DFT results

Calculations on Si2GeN4 in P21/m, monoclinic (+2% [010] uniaxial strain) with GFN1-xTB (tight binding) yield a V/N of 12.0 Å³/atom. Calculations on L10 FeNi in P4/mmm (-1% biaxial strain in the (001) plane) with PBEsol yield a magnetic moment of 1.57 Bohr magnetons per atom. In the lab, unstrained FeNi (alloy, Fm-3m) shows a saturation moment per atom of 1.64 μB (magnetic induction). With PBE, we obtain for molybdenum boride (MoB2) in P63/mmc, hexagonal a calculated band gap of 0.00 eV. Measurements on MoB2 (hexagonal, P6/mmm) find a band gap of 0 eV (metallic, no gap). With PBE, we obtain for Er3Co2Si3 in Cmcm (remark: 4f levels left out) a calculated band gap on the k-point mesh, which may exceed the true gap (0 if below 0.1 eV) of 0.00 eV. Calculations on ordered Sn0.5Ge0.5 in F-43m, cubic with MACE-MPA-0 (machine-learned potential) yield an isotropic shear modulus μ (Hill approximation) of 19.15 GPa, an aggregate Young's modulus Y (VRH) of 51.18 GPa, an elastic stiffness constant C11 of 69.74 GPa, an elastic stiffness constant C12 of 43.31 GPa and an elastic stiffness constant C44 of 24.56 GPa. Calculations on cobalt palladium silicide (Co3PdSi8) in Cmmm, orthorhombic with PBEsol yield a V/N of 13.2 Å³/atom. With PET-MAD-S 1.6 (machine-learned potential), we obtain for B4PAsSb2 in P3m1, trigonal a V/N of 15.4 Å³/atom. With PBEsol, we obtain for intermetallic ZnTiPt2 in Fm-3m, cubic (with the lattice vectors of LiTiPt2) a density of states within about 0.2 eV of the Fermi energy of 0.668 states/eV per atom and an average Fermi velocity of 4.521 10⁵ m/s. With rSCAN, we obtain for Fe3SO6 in R3, rhombohedral (at 15 gigapascals) (remark: doubtful: the smearing may have much effect on the result) a magnetic moment of 0.40 Bohr magnetons per atom. With PBE, we obtain for Ga3In3P4Sb2 in Cm, monoclinic a calculated band gap of 0.23 eV. Calculations on CdSc2Te4 in I-4 (-3% uniaxial strain along [001]) with PET-OMat-S (machine-learned potential) yield a V/N of 37.7 Å³/atom. With MACE-MPA-0 (machine-learned potential), we obtain for MgZr2O5 in Cmcm (+1.5% biaxial strain in the (001) plane) a ΔE vs. the undeformed cell of 5.491 meV/atom and a ⟨σ_∥⟩ (tension positive) of 4.093 GPa. With GFN1-xTB (tight binding), we obtain for 14H-SiC (under biaxial strain of +1.6% in the (0001) plane, other dimensions fixed) a ΔE vs. the undeformed cell of 9.119 meV/atom and a ⟨σ_∥⟩ (tension positive) of 7.818 GPa. With PET-OMat-S (machine-learned potential), we obtain for copper hafnium vanadium oxide (Cu2HfVO4) in P4/mmm, tetragonal an isotropic shear modulus μ (Hill approximation) of 39.94 GPa, an aggregate Young's modulus Y (VRH) of 111.9 GPa, an elastic stiffness constant C11 of 302.0 GPa, an elastic stiffness constant C12 of 118.3 GPa, an elastic stiffness constant C13 of 132.5 GPa and an elastic stiffness constant C33 of 320.8 GPa. Calculations on ordered Mg0.5Zn0.5Se in Cm, monoclinic ((100) biaxial strain, ε = -1.6%) with PET-MAD-S 1.6 (machine-learned potential) yield a V/N of 24.1 Å³/atom. Calculations on SnGeBi2Te5 in R3m, rhombohedral with rev-vdW-DF2 (remark: doubtful: the gap is so narrow that the bands may be inverted) yield a directionally averaged hole effective mass (harmonic mean) of 0.266 m₀. Calculations on calcium tin oxide (CaSnO3) in R-3, rhombohedral (at 6 gigapascals) with HSE06@PBE yield a calculated band gap of 4.97 eV. Measurements on CaSnO3 (R-3) at ambient pressure find a band gap of 4.4 eV (powder, optical absorption). With HSE06, we obtain for ordered Sn0.5Si0.5 in Pmma, orthorhombic (remark: doubtful: the step to a band edge, which was taken from another method's bands, may not hold here) a calculated band gap of 0.00 eV. With r2SCAN, we obtain for ordered Ge0.5Si0.5O2 in P312, trigonal a V/N of 16.5 Å³/atom. Calculations on hexagonal diamond Si in P63/mmc, hexagonal (+1% [1-100] uniaxial strain) with PBEsol yield a ΔE vs. the undeformed cell of 1.001 meV/atom and a σ (uniaxial, tension positive) of 1.651 GPa. With PBEsol, we obtain for rock-salt LaS in Fm-3m, cubic a density of states within about 0.2 eV of the Fermi energy of 0.541 states/eV per atom, an average Fermi velocity of 7.308 10⁵ m/s, an isotropic shear modulus μ (Hill approximation) of 43.61 GPa, an aggregate Young's modulus Y (VRH) of 112.7 GPa, an elastic stiffness constant C11 of 221.2 GPa and an elastic stiffness constant C12 of 25.22 GPa. With PBEsol, we obtain for RbCsTeI6 in F-43m, cubic (+1.5% [001] uniaxial strain) (remark: doubtful) a directionally averaged hole effective mass (harmonic mean) of 0.731 m₀. With PBEsol, we obtain for lithium magnesium fluoride (Li6MgF8) in Fm-3m, cubic a V/N of 9.1 Å³/atom. With EAM (force field), we obtain for FeCo7 in Cmm2 a V/N of 11.2 Å³/atom.